First-principles data

TaAl(010) surface (space group Cmmm), 6.3 Å thick layer; DFT (PBEsol); electronic density of states near the Fermi level (within about 0.2 eV): 0.641 states/eV per atom
SiC (space group Pm); DFT (r2SCAN); lattice constant a: 5.483 angstrom; lattice parameter b: 3.075 angstrom; unit-cell parameter c: 7.749 angstrom
BAs (space group P3m1); GLLB-SC; electron band mass: 0.35 m₀
Ti4Cu2O (space group F-43m), Cu-site Li (LiCu) (6-fold site), substitution level 1/8; DFT (PBEsol); lattice constant a: 11.33 angstrom; mean dopant–neighbour distance over the 6 closest atoms: 2.449 angstrom; relative variation of the volume per atom: 0.179 %
fergusonite YNbO4(110) surface (space group C2/c), 9.5 Å thick layer; DFT (PBEsol); E_vac − E_CBM: 1.9 eV
CaF2 (space group I4/mmm), neutral interstitial F (F_i), 24-atom supercell at +1.5% equibiaxial strain parallel to (001), Ca-rich growth conditions; DFT (PBE) (remark: doubtful: it includes the strain energy of another functional's geometry); E_f: 7.1 eV
InAlN2 (space group R3m); DFT (PBEsol); lattice constant a: 3.298 angstrom; unit-cell parameter c: 16.37 angstrom; density ρ: 5.485 g cm⁻³; average nearest-neighbor distance: 1.951 angstrom; shortest interatomic distance d_min: 1.862 angstrom
cubic Mg2Ge(311) surface, 17.3 Å thick layer; DFT (r2SCAN); E_vac − E_VBM: 3.8 eV
SiGe5N8 (space group Pm), neutral N vacancy (VN) (site 4 of 8), relative to the pure elements, supercell of 28 atoms; vdW-DF-cx (remark: doubtful: it includes the strain energy of another functional's geometry); E_f: 2.3 eV
SnCdO2, two-dimensional structure; WC (remark: doubtful); E_vac − E_VBM: 5.0 eV
Sr2NF (space group R-3m); SevenNet-l3i5+D3(BJ) (machine-learned potential); lowest zone-center optical phonon frequency (negative if imaginary): 89.79 cm^-1
TaSiAs (space group P4/nmm), neutral Si-on-Ta antisite defect (SiTa), relative to the pure elements, supercell of 24 atoms; optB88-vdW (remark: doubtful: it includes the strain energy of another functional's geometry); E_f: 4.4 eV
3R-WS2 (space group R3m), two-dimensional structure, 2-layer; HSE06@PBE; theoretical direct gap Eg,dir: 2.384 eV; vs observed: bulk WS2 (3R, R3m): smallest direct gap = 2.06 eV (77 K, A exciton transition energy, exciton binding not added)
ScGaO3(11-20) surface (space group R3c), 7.8 Å thick layer; DFT (PBE); E_vac − E_CBM: 4.1 eV
ReTcO6 (space group P4/mmm), neutral Tc vacancy (VTc), relative to the pure elements, supercell of 32 atoms; DFT (PBE); E_f: 9.6 eV
Ta2WPtGe4 (space group Pm); DFT (PBE); average nearest-neighbor distance around Ge (CN = 6): 2.692 angstrom
β-Co(001) surface, 15.6 Å thick layer; vdW-DF-cx (remark: doubtful: it includes the strain energy of another functional's geometry); surface energy per unit area: 3.3 J/m2; vs observed: Co (Fm-3m): mean surface energy = 2.282 J/m² (high temperature, near melting point)
HfZrO4 (space group Pc), (010) surface, 5.0 Å film; HSE06@PBE; E_vac − E_CBM: 3.2 eV
GaSe, Ga-site Si (SiGa) in a sheet, substitution level 1/18; DFT (PBE); lattice constant a: 3.844 angstrom; separation of the outermost nuclei along the surface normal: 4.871 angstrom; mean dopant–neighbour distance over the 4 closest atoms: 2.402 angstrom; relative change in area per atom: 1.024 %
B1 AlN(110) surface, 4.3 Å thick layer; hybrid DFT (HSE06); theoretical band-gap energy: 0.8 eV; vs observed: bulk AlN (wurtzite, P63mc): band gap = 6.23 eV (direct)
Sc (space group Fm-3m); DFT (r2SCAN); electronic density of states near the Fermi level (within about 0.2 eV): 1.915 states/eV per atom; ⟨vF⟩: 2.833 10⁵ m/s
Ba2CuO2Cl (space group R-3m), neutral Cu vacancy, 24-atom cell; DFT (PBE); net μ_spin per cell: 1 μB; maximum spin magnetic moment on a single atom: 0.141 μB
Hg2SSe(11-20) surface (space group P3m1), 8.5 Å thick layer; RPBE; E_vac − E_VBM: 5.5 eV
Ge2N2O (space group Cmc21); DFT (PBE); volume: 14 Å3/atom; vs observed: volume = 13.68 Å³/atom (diffraction)